{"compound": "rhombohedral ZnS (zinc sulfide)", "space_group": "R3m", "system": "ε_biax = +1.5% in the (0001) plane", "method": "PET-OMAD-S (machine-learned potential)", "remark": "without LO-TO splitting", "highest-frequency Γ mode without LO–TO splitting [cm-1]": 332, "lab value": "unstrained ZnS (F-43m): highest zone-centre phonon = 276.9 cm⁻¹ (inelastic neutron scattering at room temperature)"}